titanium nitride bromide (space group R3̄m, no. 166) (uniaxial strain ∥ [112̄0]: -2%) was studied in rVV10, where its cell volume per atom equals 16 Å3/atom. When unstrained TiNBr (Pmmn) is measured, the volume is 18.26 Å³/atom (diffraction).
NbIr₅ (space group Cmmm, no. 65) was studied in HSE, where its cell volume per atom equals 14 Å3/atom.
Within rev-vdW-DF2, silicon phosphide (space group P3̄m1, no. 164) is found to have a cell volume per atom of 21 Å3/atom. In experiments on SiP (Cmc21), the volume is 20.64 Å³/atom (293 K, diffraction).
Within r²SCAN+SOC, Zr₂InZn (space group P4/mmm, no. 123) is found to have a cell volume per atom of 20 Å3/atom.
AuAg₂In (space group Pmmm, no. 47) was studied in PET-MAD-S 1.6 (machine-learned potential), where its cell volume per atom equals 19 Å3/atom.
Within rev-vdW-DF2, NaIn₂GaI₄ (space group P2/m, no. 10) (uniaxial strain ∥ [001]: +1.5%) is found to have a cell volume per atom of 39 Å3/atom.
Within GGA-PBEsol, Pd₂ZnAl (space group Fm3̄m, no. 225) is found to have a cell volume per atom of 14 Å3/atom.
ordered Ba₀.₂₅Ca₀.₇₅O (space group Pm3̄m, no. 221) was studied in r²SCAN+D3(BJ)-ATM, where its cell volume per atom equals 16 Å3/atom.
Nb₂MnVPt₄ (space group Cmmm, no. 65) was studied in r²SCAN, where its cell volume per atom equals 15 Å3/atom.
Si₂ZrTiO₈ (space group Imm2, no. 44) was studied in GGA-PBEsol, where its cell volume per atom equals 10 Å3/atom.
Within r²SCAN+D3(BJ), gallium selenide (space group C2/m, no. 12) is found to have a cell volume per atom of 25 Å3/atom. Measurements on GaSe (P63/mmc) find a volume of 24.13 Å³/atom (diffraction).
Within HSE, In4NAs3 (space group Pmm2) is found to have a cell volume per atom of 25 Å3/atom.
SnGe3 (space group R3m) (+1% biaxial strain in the (0001) plane) was studied in r²SCAN, where its cell volume per atom equals 26 Å3/atom.
Na₂SiSeO₆ (space group R3, no. 146) (biaxially strained by +0.75% in the (112̄0) plane) was studied in PET-OMat-S (machine-learned potential), where its cell volume per atom equals 11 Å3/atom.
MgSnSSe (space group C2/m, no. 12) was studied in r²SCAN, where its cell volume per atom equals 23 Å3/atom.
Within SG4, ZnSiAs2 (space group R3m) is found to have a cell volume per atom of 21 Å3/atom.